DFT results

Task: estimate the HSE06 result for a (100)-oriented surface of Li2PtF6 (lithium platinum fluoride) [P42/mnm, no. 136] (film 4.6 angstroms in thickness).
Answer: calculated smallest direct gap 2.706 eV

Task: estimate the r2SCAN+D3(BJ) result for a nanosheet of LaPtI (lanthanum platinum iodide) [P-3m1, no. 164] (1L nanosheet).
Answer: calculated smallest direct gap 1.469 eV

Task: estimate the r2SCAN+rVV10 result for BPSe4 [I-4, no. 82].
Answer: calculated smallest direct gap 1.909 eV

Task: estimate the HSE06 result for the (100) surface of Sr4PbS5 [I4/mmm] (6.3 Å film).
Answer: calculated smallest direct gap 1.137 eV

Task: estimate the HISS result for a (010)-oriented surface of MgHg2S3 (magnesium mercury sulfide) [Imm2, no. 44] (film 6.1 angstroms in thickness).
Answer: calculated smallest direct gap 2.888 eV

Task: estimate the HSE06 result for the (010) surface of MgY2HfO6 [P21/c] (5.7 Å film).
Answer: calculated smallest direct gap 4.451 eV

Q: What does GLLB-SC give for the Ca3STe2 (11-20) surface [P-3m1, no. 164] (film 4.3 angstroms in thickness)?
A: The calculated smallest direct gap is 4.922 eV.

Task: estimate the HSE06 result for a film, in (010) orientation, of MgSiPAs (~8 Å thick ({110} of the parent tetragonal lattice), outermost As replaced by Bi).
Answer: calculated smallest direct gap 1.391 eV

Task: estimate the WC result for the Zn3STe2 (100) surface [Imm2, no. 44] (film 12.4 angstroms in thickness).
Answer: calculated smallest direct gap 1.986 eV

Task: estimate the HSEsol result for a (11-20) film of ScCuO2 (about 10 Å thick, with In for the outermost Sc).
Answer: calculated smallest direct gap 2.099 eV

Task: estimate the HSEsol result for a nanosheet of BiSb3S2Te4 [Pm, no. 6] (1L nanosheet).
Answer: calculated smallest direct gap 1.441 eV

Task: estimate the HSE06 result for the Cd4SSe2Te (100) surface [I-42m, no. 121] (film 9.2 angstroms in thickness) (remark: doubtful: the cell's symmetry or starting geometry may have kept it from a lower structure).
Answer: calculated smallest direct gap 1.103 eV

Q: What does r2SCAN+D3(BJ) give for Ga4SiO8 [C2/m]?
A: The calculated smallest direct gap is 3.430 eV.

Q: What does HSE06 give for BeCd3Te4 (beryllium cadmium telluride) [I-42m, no. 121]?
A: The calculated smallest direct gap is 1.998 eV.

Q: What does N12-SX give for MgSb2F8 [C2/m, no. 12]?
A: The calculated smallest direct gap is 6.363 eV.

Q: What does HSE06 give for a (100) film of InP (about 14 Å thick, with Sb for the outermost P)?
A: The calculated smallest direct gap is 0.823 eV.

Task: estimate the HISS result for SrAuP (strontium gold phosphide) [P213, no. 198].
Answer: calculated smallest direct gap 1.641 eV and hole mass (harmonic mean over directions) 0.642 m_e

Task: estimate the HSEsol result for CdZrF6 [Fm-3m].
Answer: calculated smallest direct gap 8.481 eV

Q: What does HSE06 give for the (010) surface of Ca2GeS4 [Fddd] (12.1 Å film)?
A: The calculated smallest direct gap is 3.286 eV.

Task: estimate the rev-vdW-DF2 result for a nanosheet of TiCl2 (titanium chloride) [Fmm2, no. 42] (N = 2 layers).
Answer: calculated smallest direct gap 1.133 eV

Task: estimate the HISS+SOC result for a (10-10)-oriented surface of Cs2PbF6 (cesium lead fluoride) [P-3m1, no. 164] (film 11.1 angstroms in thickness).
Answer: calculated smallest direct gap 6.876 eV

Task: estimate the SG4 result for a (100)-oriented surface of LiCl2 (lithium chloride) [P-1, no. 2] (film 10.5 angstroms in thickness).
Answer: calculated smallest direct gap 2.766 eV

Task: estimate the HSE06 result for the Sr2OPo (001) surface [P4/nmm, no. 129] (film 9.5 angstroms in thickness).
Answer: calculated smallest direct gap 2.836 eV

Task: estimate the HISS+SOC result for a nanosheet of SiTe [Cmc21, no. 36] (1L nanosheet).
Answer: calculated smallest direct gap 1.425 eV

Q: What does HISS give for the (010) surface of Rb3LuF6 [C2/m] (6.6 Å film)?
A: The calculated smallest direct gap is 7.950 eV.

Task: estimate the HSE06 result for the In4GaTe3Se2 (010) surface [R3m, no. 160] (film 4.2 angstroms in thickness) (remark: doubtful).
Answer: calculated smallest direct gap 0.634 eV

Q: What does r²SCAN give for the La5As4Bi (110) surface [I4/mmm, no. 139] (film 9.3 angstroms in thickness) (remark: doubtful: the gap is so narrow that the bands may be crossed or inverted)?
A: The calculated smallest direct gap is 0.028 eV.

In experiments on Ga2Te5 (I4/m), the smallest direct gap is 1.36 eV (film, optical absorption corrected for scattering).
Q: What does GLLB-SC give for a sheet of Ga2Te5 [Cmc21] (1 layer)?
A: The calculated smallest direct gap is 1.693 eV.

Q: What does HSE06 give for the (001) surface of CaPb4S5 [Immm] (10.4 Å film)?
A: The calculated smallest direct gap is 1.321 eV.

Task: estimate the r2SCAN+rVV10 result for Y2Sc2AlN5 [C2/m].
Answer: calculated smallest direct gap 1.486 eV

Q: What does optB88-vdW give for the Ga4AlP3As2 (11-20) surface [R3m, no. 160] (film 5.9 angstroms in thickness)?
A: The calculated smallest direct gap is 0.601 eV.

Task: estimate the HSE12 result for a (010)-oriented surface of IrSb2 (iridium antimonide) [P21/c, no. 14] (film 13.1 angstroms in thickness).
Answer: calculated smallest direct gap 0.709 eV